Simulation summary

Within LDA, Ni4Ag3 in I4/mmm, No. 139 is found to have a calculated electronic band gap of 0.00 eV. Mg2HgZnSe3S in Cm, No. 8 (at a pressure of 3 GPa) was studied in MACE-MPA-0 (machine-learned potential), where its cell volume per atom equals 24.7 Å3/atom. Within MACE-MPA-0 (machine-learned potential), monoclinic niobium(IV) telluride in C2/m, No. 12 (+4.5% equibiaxial strain in (010)) is found to have an elastic strain energy of 20.28 meV per atom and a mean biaxial stress (tension positive) of 2.118 GPa. Within PBEsol, AuAgCl6 in P312, No. 149 (at a pressure of 1 GPa) is found to have a cell volume per atom of 22.1 Å3/atom. Within r2SCAN, InNbO4 in C2/c is found to have a median optical transition energy of 7.777 eV. AgCu5 in P2/m was studied in optB88-vdW+SOC, where its average DOS within approximately ±0.2 eV of the Fermi level equals 0.271 states/eV per atom. In4GaN5 in I-4 (-1.2% biaxial strain in the (001) plane) was studied in HSE12, where its cell volume per atom equals 14.3 Å3/atom. In the lab, unstrained Cu3SbSe4 (I-42m) shows a band gap of 0.3 eV (polycrystal, Goldsmid-Sharp thermal gap from the measured Seebeck maximum). Within HSE06, famatinite-type Cu3SbSe4 (under biaxial strain of -2.25% in the (110) plane, other dimensions fixed) is found to have a calculated electronic band gap of 0.00 eV. Within HSE06, Mo2TaNbAs6 in Cm (at 12 GPa) is found to have a calculated electronic band gap of 0.00 eV. ScAgSi2 in P4/nmm was studied in LAK (remark: doubtful: it includes the strain energy of another functional's geometry), where its heat of formation equals -0.04 eV per atom. Sn3AsO4F3 in R3, No. 146 was studied in r2SCAN, where its heat of formation equals -1.82 eV per atom. Within HSE06, C54 titanium digermanide in Fddd, No. 70 is found to have an average DOS within approximately ±0.2 eV of the Fermi level of 0.272 states/eV per atom.